DFT results

NaNiF<sub>3</sub> (space group Pm-3m) was studied in PBE+U (remark: doubtful), where its bulk modulus equals 84 GPa.
Within MEAM (force field), aluminum nitride (AlN) (space group Fm-3m) (uniaxial [111] strain of +2%) is found to have a volume of 8.7 Å³/atom. Experimentally, unstrained AlN (P63mc) has a volume of 10.43 Å³/atom (diffraction).
AlIn<sub>2</sub>ScO<sub>6</sub> (space group R3) ((0001) in-plane biaxial strain of +2.4%, no out-of-plane cell relaxation) was studied in DFT (PBEsol), where its energy relative to the unstrained cell equals 18.02 meV/atom and its mean in-plane stress, positive in tension equals 10.39 GPa.
Within PET-MAD-S 1.6 (machine-learned potential), 4H-SiC (space group P63mc) (started as P63mc) is found to have a volume of 10.4 Å³/atom. As measured, SiC (R3m) has a volume of 10.35 Å³/atom (diffraction).
CoLaSb<sub>3</sub> (space group C2/m) was studied in MACE-MPA-0 (machine-learned potential) (remark: without LO-TO splitting), where its highest zone-center phonon frequency equals 224 cm-1.
Within EAM (force field), beta-nickel monoaluminide (uniaxial [111] strain of +2%) is found to have an energy relative to the unstrained cell of 2.431 meV/atom and a uniaxial stress, positive in tension of 2.803 GPa.
Within DFT (PBEsol), SnWSe5 (space group I4mm) is found to have a density of states within about 0.2 eV of the Fermi level of 0.407 states/eV per atom.
Within PBE+D3(BJ), Zr<sub>2</sub>I<sub>3</sub>Br<sub>3</sub> (space group Pm) (remark: without LO-TO splitting) is found to have a highest zone-center phonon frequency of 237 cm-1.
Al<sub>5</sub>CuRu<sub>4</sub> (space group P-6m2) was studied in DFT-LDA, where its formation energy equals -0.39 eV/atom.
Within DFT (PBE), TiTaNb5N7 (space group I4mm) is found to have a lattice constant a of 3.092 Å, a lattice constant c of 31.17 Å, a density of 8.821 g/cm³, a mean distance to the nearest neighbour of 2.168 Å, a shortest distance from Ti to its first shell of neighbours of 2.066 Å and a longest distance from Ti to its first shell of neighbours of 2.186 Å.
lithium tantalate (LiTaO<sub>3</sub>) (space group Cmcm) was studied in HSE06@PBE, where its calculated smallest direct gap equals 5.608 eV. Experimentally, LiTaO3 (R3c) has a smallest direct gap of 4.9 eV (298 K).
LuAgS2 (space group I41/amd) (+1.6% biaxial strain in the (100) plane, other dimensions held) was studied in DFT (PBEsol), where its mean distance to the nearest neighbour equals 2.660 Å, its shortest distance from Lu to its first shell of neighbours equals 2.660 Å and its longest distance from Lu to its first shell of neighbours equals 2.700 Å.
CoRh (space group Pm-3m) was studied in PW91, where its formation energy equals 0.19 eV/atom.
brannerite-type zinc metavanadate (uniaxial [010] strain of -2.4%) was studied in DFT-LDA, where its calculated smallest direct gap equals 2.188 eV. In experiments on unstrained ZnV2O6 (C2/m), the smallest direct gap is 2.6 eV (powder, diffuse reflectance).
Within r2SCAN meta-GGA, KNaI2 (space group R-3m) (-1.5% biaxial strain in the (0001) plane) is found to have a volume of 38.2 Å³/atom.
Within GW (G₀W₀@PBE), cesium bismuthide (Cs<sub>3</sub>Bi) (space group Fm-3m) is found to have a calculated smallest direct gap of 1.503 eV.
CrB-type calcium monosilicide was studied in PBE+D3(BJ), where its density of states within about 0.2 eV of the Fermi level equals 0.429 states/eV per atom.
nickel digermanide (NiGe<sub>2</sub>) (space group Cmce) (+2% (001) biaxial strain) was studied in r2SCAN meta-GGA (remark: doubtful), where its energy relative to the unstrained cell equals 8.256 meV/atom.
Ga<sub>2</sub>PSb (space group P-4m2) ((001) in-plane biaxial strain of +3%, no out-of-plane cell relaxation) was studied in DFT (PBEsol), where its energy relative to the unstrained cell equals 18.50 meV/atom and its mean in-plane stress, positive in tension equals 3.810 GPa.
Within PET-OMAD-S (machine-learned potential), Al<sub>6</sub>PAs<sub>5</sub> (space group P3m1) is found to have a formation energy of -0.45 eV/atom.
TiPt2NiSi4 (space group Pm) (-1% uniaxial strain along [010]) was studied in DFT (PBE), where its density of states within about 0.2 eV of the Fermi level equals 0.572 states/eV per atom, its energy relative to the unstrained cell equals 0.466 meV/atom and its uniaxial stress, positive in tension equals -0.988 GPa.
Within LAK, Sn<sub>2</sub>CaSrO<sub>6</sub> (space group P4/mmm) (remark: doubtful: it includes the strain energy of another functional's geometry) is found to have a formation energy of -2.47 eV/atom.
Within DFT-LDA, InAu<sub>2</sub>Sb (space group P2<sub>1</sub>/m) (remark: doubtful: it includes the strain energy of another functional's geometry) is found to have a formation energy of -0.08 eV/atom.
Within r2SCAN meta-GGA, TiW<sub>2</sub>HfO<sub>8</sub> (space group Cmmm) (uniaxial [001] strain of -0.5%) is found to have a density of states within about 0.4 eV of the Fermi level of 0.376 states/eV per atom, an energy relative to the unstrained cell of 0.369 meV/atom and a uniaxial stress, positive in tension of -1.941 GPa.